Calculated properties

PET-OMat-S (machine-learned potential) predicts that tetragonal AlCuTi2 (P4/mmm, no. 123) has an enthalpy of formation of -0.24 eV per atom.

PBEsol on HSE06 bands + spin-orbit coupling gives rocksalt magnesia (shear strain of +1.5% between the [001] and [110] directions) a 300 K electron mobility averaged over x, y and z of 299.4 cm² V⁻¹ s⁻¹. Experiment gives unstrained MgO (Fm-3m) an electron mobility of 10 cm²/(V s).

PBEsol gives Pd (Fm-3m) an atomic volume of 14.5 A^3/atom. Experimentally, it has a volume of 14.71 Å³/atom (diffraction).

PBEsol gives rocksalt lanthanum monosulphide (remark: doubtful: the k-mesh, or the interpolation on it, may be too coarse) a λ of 0.349.

PBEsol gives hexagonal WMoC2 (P-6m2, no. 187) (lattice parameters set to TaWC2 values) a density of states within about 0.2 eV of the Fermi energy of 0.183 states/eV per atom.

PBEsol predicts that α-quartz silicon dioxide (P3_221, no. 154) has a lowest q = 0 optical phonon frequency ν_opt (minus sign if imaginary) of 121.6 cm^-1, a lattice thermal conductivity at room temperature, averaged over x, y and z of 5.071 W/m·K, a κ_L (⊥ c, 300 K) of 4.044 W/m·K, a phonon thermal conductivity along the c-axis at room temperature of 7.126 W/m·K and an average κ_L at room temperature (isotopically pure) of 5.082 W/m·K. Measurements on it find a thermal conductivity of 7.6 W/(m K) (low-quartz, 298 K, average over crystal directions), a thermal conductivity of 0.0621 W/(cm K), or 6.21 W/(m K) (quartz, single crystal, in the basal plane, 300 K, recommended values, high purity) and a thermal conductivity of 10.8 W/(m K) (along c, 295 K, beam-offset square-pulsed source thermoreflectance).

PBE predicts that hcp rhenium (P6_3/mmc, no. 194) (ε_biax = +2.4% in the (0001) plane) (remark: doubtful) has a mean carrier speed at the Fermi energy of 4.356 10⁵ m/s.

PBEsol predicts that rhombohedral InBPSb (R3m, no. 160) (ε_biax = -1.5% in the (0001) plane) (remark: doubtful: the gap is so narrow that the bands may be inverted) has a hole conductivity effective mass (directional harmonic mean) of 0.166 m_0.

PBEsol gives ScGe (Cmcm) a crystallographic density D_x of 5.258 g/cm3, a mean distance to the closest neighbouring atom of 2.664 angstrom, a unit-cell edge length a of 3.977 angstrom, a unit cell dimension b of 10.00 angstrom, a c of 3.734 angstrom and a ⟨d_NN⟩ (Sc site, 15-fold coordination) of 3.208 angstrom. As measured, it has a = 4.007, b = 10.06, c = 3.762 Å (powder, diffraction, on the paper's own axes).

PBEsol predicts that breithauptite (NiSb) (P63/mmc) (at 20 GPa) has a lowest q = 0 optical phonon frequency ν_opt (minus sign if imaginary) of 175.0 cm^-1, a phonon-limited basal-plane resistivity at room temperature of 5.261 μΩ·cm, a phonon-limited electrical resistivity ρ_c at room temperature of 7.032 μΩ·cm, a λ of 0.223 and an electron MFP at room temperature of 17.89 nm.

LDA predicts that Ca2AsI (R-3m) has a hole conductivity effective mass (directional harmonic mean) of 0.534 m_0.

GW (G₀W₀@PBEsol) gives wurtzite gallium(III) nitride a theoretical energy band gap of 3.15 eV. Measurements on GaN (P63mc) find a band gap of 3.4 eV (wurtzite, at Γ).

revPBE predicts that cubic InPt3 (Pm-3m, no. 221) (lattice parameters set to Ag3In values) has a theoretical energy band gap of 0.00 eV. Experiment gives unstrained InPt3 (Cu3Au type, Pm-3m) a band gap of 0 eV (a metal, no gap).

GFN1-xTB (tight binding) gives trigonal AlGaP2 (P3m1, no. 156) (P = 8 GPa) an atomic volume of 20.0 A^3/atom.

LDA (VWN) predicts that hexagonal Zn5Sr (P6/mmm, no. 191) (lattice parameters set to LaZn5 values) has a density of states within about 0.2 eV of the Fermi energy of 0.386 states/eV per atom.

PBE+rVV10L predicts that tetragonal Al4Pt (I4/mmm, no. 139) has an atomic volume of 15.7 A^3/atom.